[r²SCAN] K2SnHfTe3Se (Pm, No. 6): volume = 33 Å³ per atom
[PET-OMAD-S (machine-learned potential)] hexagonal magnesium diboride, +1.5% uniaxial strain along [11-20]: volume = 10 Å³ per atom [measured: unstrained MgB2 (P6/mmm): volume 9.68 Å³/atom (diffraction)]
[rVV10] Ti2InZn (P4/mmm, No. 123): volume = 18 Å³ per atom
[r²SCAN] Cs2CaCl4 (I4/mmm): volume = 36 Å³ per atom
[r²SCAN] Ca4Ag3AuAs4 (Imm2, No. 44): volume = 22 Å³ per atom
[r2SCAN+SOC] MoAl2 (P4/mmm, No. 123): volume = 19 Å³ per atom
[HSE] Nb3Sc2Zn (P4/mmm, No. 123): volume = 19 Å³ per atom
[r²SCAN] nickel disulfide (Pnnm, No. 58): volume = 15 Å³ per atom [measured: NiS2 (Pa-3): volume 15.32 Å³/atom (295 K, diffraction)]
[r²SCAN] Co2WSi2 (Fmmm, No. 69): volume = 12 Å³ per atom
[r2SCAN+rVV10] Fe5NiGa2 (I4/mmm, No. 139), -2% biaxial strain in the (100) plane: volume = 12 Å³ per atom
[r2SCAN+D3(BJ)-ATM] ordered NaAgCl1.5Br0.5 (P4/mmm, No. 123): volume = 22 Å³ per atom
[MACE-MPA-0 (machine-learned potential)] La2NiAs2 (I4/mmm, No. 139): volume = 26 Å³ per atom
[r2SCAN+D3(BJ)] BeSe (P-3m1): volume = 18 Å³ per atom
[MACE-MPA-0 (machine-learned potential)] molybdenum diarsenide (C2/m, No. 12), +1.5% uniaxial strain along [001]: volume = 17 Å³ per atom [measured: unstrained MoAs2 (C2): volume 16.77 Å³/atom (diffraction)]
[GGA-PBEsol] CsCo2P2 (I4/mmm, No. 139): volume = 19 Å³ per atom
[r²SCAN] emplectite (CuBiS2), at 1.5 GPa: volume = 21 Å³ per atom [measured: CuBiS2 (Pnma) at ambient pressure: volume 21.85 Å³/atom (diffraction)]
[r²SCAN] ordered InP0.5Sb0.5 (Pmc21, No. 26): volume = 30 Å³ per atom
[PBEsol+D3(BJ)] NaLi2SbBr6 (R-3, No. 148): volume = 26 Å³ per atom
[HSE] Ag2AuTlTiTe4 (P-42m): volume = 34 Å³ per atom
[r2SCAN+rVV10] NiAu2In4 (R-3m, No. 166): volume = 21 Å³ per atom
[r²SCAN] Ni2In3 (P-3m1, No. 164), +1% biaxial strain in the (11-20) plane: volume = 18 Å³ per atom [measured: unstrained Ni2In3 (P-3m1): volume 17.65 Å³/atom (diffraction)]
[r²SCAN] Ir2Zn3 (R-3m, No. 166): volume = 14 Å³ per atom
[PET-OMAD-S (machine-learned potential)] MgCu2GeSe4 (I-42m, No. 121): volume = 22 Å³ per atom
[LDA] YAu2Si2 (I4/mmm, No. 139): volume = 18 Å³ per atom
[LDA] MgAl2Se4 (Fd-3m): volume = 22 Å³ per atom
[MS-B86bl] AlBNP (Pmm2): volume = 11 Å³ per atom
[GGA-PBEsol] TaNb3W2Mo2 (I4mm): volume = 16 Å³ per atom
[MACE-MPA-0+D3(BJ) (machine-learned potential)] ScIn3O4Cl2Br2 (Fmm2, No. 42): volume = 21 Å³ per atom
[r²SCAN] CdMg2Te3 (Imm2, No. 44): volume = 34 Å³ per atom
[HSE12s] CaSn2 (Fd-3m, No. 227): volume = 29 Å³ per atom
[GGA-PBEsol] MgMnNi4Au2N2 (I4/mmm, No. 139), -1% biaxial strain in the (100) plane (remark: not the ground state): volume = 11 Å³ per atom
[r2SCAN+D3(BJ)] Ag2NaAsSe4 (I-4, No. 82): volume = 27 Å³ per atom